Computed values

Crystal & Space group & observed & Method & Result \\
\hline
Th2Ni17-type Ti2Be17 & - & - & r2SCAN & optical absorption per unit volume of a small spherical particle in water between 400 and 700 nm 16 μm²/μm³; optical absorption per unit volume of a small spherical particle in water between 700 and 1350 nm 5.4 μm²/μm³ \\
Nb2Rh2InBi & I-42d, No. 122 & - & HSE06 & calculated direct band gap 0.96 eV; calculated Eg (with SOC) 0.88 eV; calculated lowest direct bandgap including spin-orbit interaction 0.88 eV \\
Ca2PdAu6 & P-3m1, No. 164 & - & r2SCAN & shortest Pd–Au bond length 2.71 angstrom; shortest Ca–Au bond length 3.11 angstrom \\
Sr2Ir5B4 & Fmmm, No. 69 & - & r2SCAN & calculated Eg 0.0 eV \\
Ho5Au2Bi & I4/mcm, No. 140 & - & r2SCAN & electron count per formula unit in the interstitial region 0.12 \\
Sr2RhAg2 & C2/m, No. 12 & - & r2SCAN & width of the energy range where the principal components of Re ε differ in sign 0.00 eV; mean interband ε″ (800–2500 nm) 25 \\
NiSO4 & P21/m, No. 11 & NiSO4 (Cmcm): refractive index 1.695 (powder, at 589 nm, least principal value, grain immersion in white light) & r²SCAN+U+rVV10 shifted to the HSE06 gap & RI (long-wavelength limit) 1.72; ε_inf 2.94; RI at 589 nm 1.73; optical birefringence (λ → ∞) 0.124; Δn at 589 nm 0.134; Abbe coefficient 54 \\
CaVF5 & P21/c, No. 14 & - & r²SCAN+U & elastic constant C11 64.7 GPa; elastic constant C12 56.3 GPa; elastic constant C13 33.0 GPa; elastic constant C22 105 GPa; elastic constant C23 35.0 GPa; elastic constant C33 106 GPa \\
SrCaNi4Ge2 & P-6m2, No. 187 & - & r2SCAN & spectral position of the reflectivity minimum 540 nm; dip reflectance 42 % \\
CaEuReH6 & F-43m & - & r2SCAN & Eu atomic magnetic moment μ(Eu) 6.49 μB; Re atomic magnetic moment μ(Re) -0.23 μB \\
h-WO3 & P6/mmm, No. 191 & - & r2SCAN & tungsten 5d occupation number per atom 3.0; band center ε_5d − E_VBM of occupied W states -4.59 eV; oxygen 2p occupation number per atom 4.8; band center ε_2p − E_VBM of occupied O states -2.85 eV \\
ZrPd6Cu5 & Cmmm, No. 65 & - & r2SCAN & resistivity–mean free path product along the worst axis 18.8 ×10⁻¹⁶ Ω m² \\